First-principles data

* NbRu2NiAl2 (Amm2, No. 38), Ga at the Al position (next to 4 Al, 2 Nb, 4 Ni and 4 Ru), 12.5% Ga doping: r²SCAN a 3.125 Å, lattice parameter b 4.200 Å, c 12.60 Å, average distance from the impurity site to the 14 nearest atoms 2.783 Å, ΔV_atom/V_atom 0.086 %
* Sc4S3 (Cmmm, No. 65): r²SCAN a 7.239 Å, lattice parameter b 10.21 Å, c 3.644 Å, density 3.403 g/cc, mean nearest-neighbor separation 2.553 Å, average bond length from S to its 6 closest atoms 2.564 Å
* Fe3Al2Si3 (P-1, No. 2), W at the Al position (15-fold site), substitution level 1/8: r²SCAN a 4.560 Å, lattice parameter b 6.302 Å, c 7.421 Å, average distance from the impurity site to the 15 nearest atoms 2.775 Å, ΔV_atom/V_atom 0.874 %
* YSc2Pt9 (P4/mmm), Ta substituting for Sc, 1 in 4: r²SCAN a 4.018 Å, c 12.03 Å, average distance from the impurity site to the 12 nearest atoms 2.793 Å, ΔV_atom/V_atom -0.274 %
* β-Mn-type Mo3Al2C, Ge at the C position, substitution level 1/4: r²SCAN a 6.983 Å, average distance from the impurity site to the 6 nearest atoms 2.455 Å, ΔV_atom/V_atom 5.782 %
* ordered In0.75Al0.25P0.5Sb0.5 (P1, No. 1), Ga at the Al position (next to 3 P and 1 Sb), substitution level 1/4: r²SCAN a 4.321 Å, lattice parameter b 8.300 Å, c 13.48 Å, average distance from the impurity site to the 4 nearest atoms 2.533 Å, ΔV_atom/V_atom 0.102 %
* Bi3SbSe3Te3 (Cm), As substituting for Bi (site 1 of 3), 1 in 12: r2SCAN+D3(BJ) a 7.314 Å, lattice parameter b 4.221 Å, c 20.30 Å, average distance from the impurity site to the 6 nearest atoms 2.993 Å, ΔV_atom/V_atom -0.910 %
* La3MnGaS7 (P6_3, No. 173), As at the S position (site 1 of 3), substitution level 1/14: r²SCAN (remark: not the ground state) a 10.26 Å, c 6.202 Å, mean dopant–nearest-neighbour distance 2.306 Å, ΔV_atom/V_atom 1.582 %
* TiCr (P6_3/mmc, No. 194), vanadium at the Cr position, substitution level 1/18: r²SCAN a 4.866 Å, c 8.280 Å, average distance from the impurity site to the 6 nearest atoms 2.504 Å, ΔV_atom/V_atom 0.436 %
* InGa3Al2As6 (Pm, No. 6): r²SCAN a 7.038 Å, lattice parameter b 4.060 Å, c 9.950 Å
* LiLa2AuO2Te2 (P-4m2, No. 115), F at the O position (site 2 of 2), substitution level 1/8: r²SCAN a 4.219 Å, c 9.810 Å, average distance from the impurity site to the 4 nearest atoms 2.527 Å, ΔV_atom/V_atom 0.247 %
* In8PAs6Sb (Fmm2): r²SCAN a 8.684 Å, lattice parameter b 17.36 Å, c 12.27 Å
* Zr4Ti2NbN7 (R-3m, No. 166), C at the N position (site 3 of 4), 14.3% C doping: r²SCAN a 3.170 Å, c 54.35 Å, average distance from the impurity site to the 6 nearest atoms 2.227 Å, ΔV_atom/V_atom 1.137 %
* MgYHgTl (F-43m): r²SCAN a 7.259 Å
* LiF2H (R-3m): r²SCAN a 2.939 Å, c 13.11 Å; vs experiment: a = 3.003, c = 13.186 Å (CsCl2I type)
* ordered W0.5Mo0.5S0.5TeSe0.5 (Pm, No. 6): HSE06+D3 a 5.751 Å, lattice parameter b 3.340 Å, c 7.174 Å, density 7.954 g/cc, mean nearest-neighbor separation 2.512 Å, average bond length from Se to its 3 closest atoms 2.509 Å
* La4SiAs2Se (P2/m, No. 10): r²SCAN a 7.592 Å, lattice parameter b 4.371 Å, c 7.598 Å, ∠(a, c) of the conventional cell 109.3 °
* CrRh6Sn (P4/mmm, No. 123), Ga at the Sn position, substitution level 1/4: r²SCAN a 3.830 Å, c 7.688 Å, average distance from the impurity site to the 12 nearest atoms 2.723 Å, ΔV_atom/V_atom -1.124 %
* NdAlH6 (R-3m): GGA-PBEsol a 6.258 Å, c 6.067 Å, density 4.291 g/cc, mean nearest-neighbor separation 1.802 Å, average bond length from Nd to its 12 closest atoms 2.309 Å; vs experiment: a = 6.385, c = 6.174 Å (powder, diffraction refinement)
* ZrTi2N4 (Cmcm, No. 63): r²SCAN a 2.980 Å, lattice parameter b 9.777 Å, c 9.972 Å
* ordered Mg0.25Cd0.25Zn0.5O (Pmm2, No. 25), Hg at the Zn position, substitution level 1/8: r²SCAN a 3.326 Å, lattice parameter b 6.748 Å, c 4.660 Å, average distance from the impurity site to the 4 nearest atoms 2.253 Å, ΔV_atom/V_atom 2.442 %
* AgAlSe2 (P4_2/m, No. 84): r²SCAN a 6.265 Å, c 6.121 Å
* K3H2GeNO3 (P-1, No. 2), Sb at the Ge position, substitution level 1/4: HSE a 6.426 Å, lattice parameter b 6.763 Å, c 7.393 Å, average distance from the impurity site to the 4 nearest atoms 2.021 Å, ΔV_atom/V_atom 2.975 %
* SiTe (P-3m1): r2SCAN+rVV10 a 3.860 Å, c 23.94 Å, density 5.022 g/cc, mean nearest-neighbor separation 2.673 Å, mean layer spacing 7.980 Å
* Sr2Pt4Ga3As (C222, No. 21): r²SCAN a 6.021 Å, lattice parameter b 6.651 Å, c 9.889 Å
* Mg6ZnIn2 (P-62m, No. 189): r²SCAN a 8.078 Å, c 3.416 Å
* SnTiO3, nanosheet: GGA-PBEsol a 5.074 Å, out-of-plane distance between the outermost atoms 4.363 Å
* MnFe3Co3 (Fmm2, No. 42), Cr at the Mn position, 25% Cr doping: GGA-PBEsol (remark: doubtful) a 2.772 Å, lattice parameter b 3.969 Å, c 27.68 Å, average distance from the impurity site to the 8 nearest atoms 2.428 Å, ΔV_atom/V_atom 0.398 %
* Hf3Zr2TiN6 (P-3m1, No. 164), S at the N position (site 2 of 3), substitution level 1/24: r²SCAN a 3.203 Å, c 15.76 Å, average distance from the impurity site to the 6 nearest atoms 2.472 Å, ΔV_atom/V_atom 2.090 %
* FeCoHfSi2 (I-4m2, No. 119), Ga at the Co position, substitution level 1/5: GGA-PBEsol a 3.731 Å, c 9.555 Å, average distance from the impurity site to the 4 nearest atoms 2.380 Å, ΔV_atom/V_atom 1.447 %
* Co2AlSi2 (P-3m1, No. 164), Re at the Co position, substitution level 1/12: r²SCAN a 3.918 Å, c 4.641 Å, average distance from the impurity site to the 11 nearest atoms 2.542 Å, ΔV_atom/V_atom 2.594 %
* rhombohedral Sb2Te3 (R-3m), Y substituting for Sb, 1 in 14: HSE06+D3 a 4.263 Å, c 31.05 Å, average distance from the impurity site to the 6 nearest atoms 3.066 Å, ΔV_atom/V_atom 0.767 %